RuTcV<sub>2</sub> (Fm-3m) was studied in DFT-PBEsol, where its phonon-limited resistivity at 300 K along the best direction equals 34.59 μΩ cm, its ratio of the highest to the lowest resistivity by direction equals 1.00, its phonon-limited resistivity at 77 K by Ziman's formula equals 4.09 μΩ cm, its rise of the phonon-limited resistivity with temperature at 300 K equals 0.38 % per K, its Drude lifetime of the electrons at 300 K equals 4.6 fs and its plasma energy in PBEsol equals 5.56 eV. WTaB<sub>3</sub> (Cmcm) was studied in DFT-r2SCAN, where its formation energy equals -0.6 eV per atom. Within a calculation of effective masses (r²SCAN on HSE06's structure, without spin-orbit coupling), Ba2HfTiN4 (P4mm) (remark: or more) is found to have an electron mass in the heaviest direction of 50 mₑ. PdTaTi<sub>2</sub> (P4/mmm) was studied in DFT-r2SCAN, where its density equals 9.70 g/cm³, its cohesive energy equals 5.67 eV/atom and its states at Fermi level equals 0.813 per eV per atom. Within at 0 K, r²SCAN, CsGeF<sub>3</sub> (R3m) is found to have a largest clamped Pockels coefficient r of 2.65 pm/V, a largest clamped n³r of 10.2 pm/V and a clamped n³r over the permittivity along the field in the best direction of 0.94 pm/V. Cd(OH)2 (P-3m1) was studied in DFT-r2SCAN, where its cooling rate of a hot electron by polar phonons equals 11.228 eV/ps, its time between a hot electron's emissions of polar phonons equals 4.9 fs, its mass of a hot electron equals 0.357 mₑ and its difference 1/ε∞ − 1/ε0 behind the cooling equals 0.1720. Within DFT-r2SCAN, SrPb(TeO3)2 (P1) is found to have a density of 5.88 g/cm³, an energy above competing phases of 40 meV/atom and a cohesive energy of 4.25 eV/atom. NbP<sub>3</sub> (Pnma) was studied in DFT-r2SCAN, where its formation energy equals -0.5 eV per atom. Pb3Bi2Se6 (R-3m) was studied in r²SCAN, of the electrons alone, at long wavelengths, where its birefringence equals 0.467 and its refractive index equals 4.127. Within linear response in PBEsol, Pd<sub>4</sub>Li<sub>5</sub> (P-3m1) is found to have an electron-phonon coupling λ of 0.19. Within linear response in PBEsol, RhThSi (P6<sub>3</sub>/mmc) is found to have an electron-phonon coupling λ of 2.16. Within r²SCAN, of the electrons alone, at long wavelengths, CdAs2 (I4122) is found to have a birefringence of 0.323 and a refractive index of 3.530. Experiment gives it a size of the birefringence of 0.3 (at 10000 nm, optically positive, infrared dispersion of the refractive indices).